Calculated properties

wurtzite ZnS (P63mc)
functional: AM05
remark: without LO-TO splitting
top zone-centre optical mode: 335 cm^-1
experimental value: ZnS (F-43m): highest zone-centre phonon 276.9 cm⁻¹ (inelastic neutron scattering at room temperature)